Computed values

- ZrCuZn11 (space group C2/m): r²SCAN wavelength of the dip in R(λ) 530 nm, dip reflectivity R_dip 53 %
- ZrCuAl (space group P-62m): r²SCAN Zr 4d PDOS per atom integrated over occupied states 3.1, occupied Zr 4d band centre relative to EF -2.08 eV, Cu 3d PDOS per atom integrated over occupied states 9.6, occupied Cu 3d band centre relative to EF -3.85 eV, Al 3p PDOS per atom integrated over occupied states 2.6, occupied Al 3p band centre relative to EF -3.07 eV
- RbInCr2O8 (space group C2/m): r²SCAN CBM effective mass 3.30 m₀
- Cs3Mg2CdCl9 (space group P-3m1): r²SCAN+rVV10 avg. Bader charge (Cs) 0.87 e, avg. Bader charge (Mg) 1.75 e, avg. Bader charge (Cd) 1.25 e, avg. Bader charge (Cl) -0.82 e
- Ca2LaAu2 (space group P4/mbm): r²SCAN bare plasma frequency ωpl 2.81 eV, √⟨v_F²⟩ 3.45 ×10⁵ m/s, ρ0 × λ 23.9 ×10⁻¹⁶ Ω m², ωp,min 2.53 eV, largest intraband plasma frequency 3.30 eV, product of resistivity and electron mean free path along the most favourable axis 18.4 ×10⁻¹⁶ Ω m²
- Sc2IrGa2 (space group P4/mbm), 193Ir Mössbauer spectrum: r²SCAN iridium isomer shift referenced to metallic iridium 0.03 mm/s
- C15H14N2OS2 (space group P-1): r²SCAN+SOC valence-band spin splitting Δv 0.00 meV, valence-band spin-splitting coefficient α 0.00 eV Å, SOC-induced conduction-band spin splitting 0.00 meV, linear spin-splitting coefficient of the conduction band 0.00 eV Å
- Fe(NO3)3·5H2O (space group P-1): r²SCAN+U+rVV10 net magnetization 0.18 μB/atom
- LaCo2In9 (space group P6/mmm): r²SCAN ⟨V_Bader⟩(La) 29.5 Å^3, ⟨V_Bader⟩(Co) 15.0 Å^3, ⟨V_Bader⟩(In) 23.7 Å^3
- NbPt5Zn4 (space group P4/mmm): r²SCAN partial DOS of Nb 4d states at EF per eV and Nb atom 0.92, partial DOS of Pt 5d states at EF per eV and Pt atom 0.20, partial DOS of Zn 3d states at EF per eV and Zn atom 0.009
- LuFe4Al8 (space group I4/mmm): r²SCAN Lu local moment -0.11 μB, Fe local moment 1.95 μB; vs experiment: ordered moment = 1.3 μB (for Fe)
- TiPdCu4 (space group F-43m): r²SCAN avg. Bader charge (Ti) 1.51 e, avg. Bader charge (Pd) -0.64 e, avg. Bader charge (Cu) -0.22 e
- Ta2CrSi6 (space group C222): r²SCAN formation enthalpy -0.33 eV/atom
- NaBiMnCl6 (space group P-31c): r²SCAN+U+rVV10 V/N 26.0 A^3/atom
- RbTc2F11 (space group Ibam): r²SCAN calculated VBM–CBM gap 0.68 eV
- SrPt4As6 (space group C2/c): r²SCAN EFG Vzz (Sr) -3.29 ×10²¹ V/m², Sr-site field-gradient asymmetry parameter 0.42, absolute value of the nuclear quadrupole coupling constant of strontium 24.2 MHz, highest nuclear quadrupole resonance frequency of strontium 3.98 MHz
- K3OBr (space group P4/mbm): r²SCAN+SOC valence-band spin splitting Δv 0.00 meV, valence-band spin-splitting coefficient α 0.00 eV Å, SOC-induced conduction-band spin splitting 0.00 meV, linear spin-splitting coefficient of the conduction band 0.00 eV Å
- Rb3Zr2P5S18 (space group Cc): r²SCAN+rVV10 elastic constant C44 5.0 GPa, elastic constant C55 5.6 GPa, elastic constant C66 12.9 GPa, elastic constant C15 0.6 GPa, elastic constant C25 0.0 GPa, elastic constant C35 -1.0 GPa
- SnGe5Te7 (space group Cmc21): r²SCAN+rVV10 partial DOS of Sn 5s states at EF per eV and Sn atom 0.19, partial DOS of Sn 5p states at EF per eV and Sn atom 0.14, partial DOS of Ge 4s states at EF per eV and Ge atom 0.26, partial DOS of Ge 4p states at EF per eV and Ge atom 0.11, partial DOS of Te 5s states at EF per eV and Te atom 0.012, partial DOS of Te 5p states at EF per eV and Te atom 0.63
- SrCaAu2Ge2 (space group P-3m1): r²SCAN imaginary part of the interband dielectric function at 0.5 eV 31, imaginary part of the interband dielectric function at 0.75 eV 15, imaginary part of the interband dielectric function at 1 eV 7.8, imaginary part of the interband dielectric function at 1.25 eV 15, imaginary part of the interband dielectric function at 1.5 eV 22, imaginary part of the interband dielectric function at 2 eV 12
- Sr2Ni3 (space group Cmce): r²SCAN nearest-neighbour Ni–Ni distance 2.44 angstrom, minimum strontium–nickel bond distance d_min 3.01 angstrom
- LaAg3Au (space group P21/m): r²SCAN L* value 80, color coordinate a* 2, yellowness (b*) 7, C* 7
- BaBi2Ga2O7 (space group C2): r²SCAN avg. Bader charge (Ba) 1.69 e, avg. Bader charge (Bi) 1.78 e, avg. Bader charge (Ga) 1.90 e, avg. Bader charge (O) -1.29 e
- C5H7N3 (space group P212121): r²SCAN+rVV10 C 2p PDOS per atom integrated over occupied states 2.7, occupied C 2p band center relative to the valence band maximum -5.61 eV, H 1s PDOS per atom integrated over occupied states 0.6, occupied H 1s band center relative to the valence band maximum -7.15 eV, N 2p PDOS per atom integrated over occupied states 4.0, occupied N 2p band center relative to the valence band maximum -5.29 eV